Calculated properties

Task: estimate the r²SCAN result for Mo2CrSi6 [C222].
Answer: formation energy -0.3 eV per atom

Task: estimate the HSE06 result for L12 Pt3Al ((110) in-plane biaxial strain of -1.6%).
Answer: average volume per atom 14 Å3/atom

Q: What does r²SCAN give for CuNi2Sn [P4/mmm]?
A: The DOS within ~0.2 eV of EF is 0.492 states/eV per atom and the ⟨vF⟩ is 5.219 10⁵ m/s.

Task: estimate the HSE06 result for tetragonal AgCuMgSiSe4 [I-4].
Answer: threshold energy for strong absorption (10 per micrometer) 3.238 eV, optical reflectance for 589 nm light 19.69 %, refractive index at a wavelength of 589 nm 2.593, extinction coefficient k at 589 nm 0.074, refractive index at a wavelength of 193 nm 2.404 and extinction coefficient k at 193 nm 1.449

Task: estimate the optB86b-vdW result for orthorhombic Mg2FePN4 [Fmm2].
Answer: DOS within ~0.4 eV of EF 0.315 states/eV per atom and maximum local spin moment 3.384 Bohr magnetons

Task: estimate the r²SCAN result for Mn8Ru3Pd [P4/mmm] (remark: doubtful: it relaxed to a cell whose proportions differ from the given one's by over 8%).
Answer: formation energy 0.0 eV per atom

Task: estimate the PBEsol result for monoclinic Cs2CaMn2Te4 [C2/m] ((010)-plane biaxial strain: +2.4%, cell clamped out of plane).
Answer: magnetization M 0.0 μ_B/atom

Q: What does r²SCAN give for NaSbO3 [Cmcm]?
A: The average volume per atom is 11 Å3/atom.
When NaSbO3 (R-3) is measured, the volume is 12.92 Å³/atom (diffraction).

Q: What does r²SCAN give for tetragonal MnCu4Hg5 [P4/mmm]?
A: The magnetization M is 0.4 μ_B/atom.

Q: What does HSE06 give for scheelite YNbO4 ((001) in-plane biaxial strain of +1%)?
A: The threshold energy for strong absorption (10 per micrometer) is 5.771 eV, the optical reflectance for 589 nm light is 12.67 %, the refractive index at a wavelength of 589 nm is 2.105, the extinction coefficient k at 589 nm is 0.000, the refractive index at a wavelength of 193 nm is 2.894 and the extinction coefficient k at 193 nm is 0.864.

Task: estimate the r²SCAN result for orthorhombic CuAlS2 [Fdd2] (remark: doubtful: a label or description may not fit the structure that was computed).
Answer: lattice constant a 7.483 Å and b-axis lattice constant 7.488 Å

Task: estimate the HSE06 result for monoclinic ScBi3Ru2O9 [C2/m] (P = 10 GPa).
Answer: calculated energy band gap 0.0 eV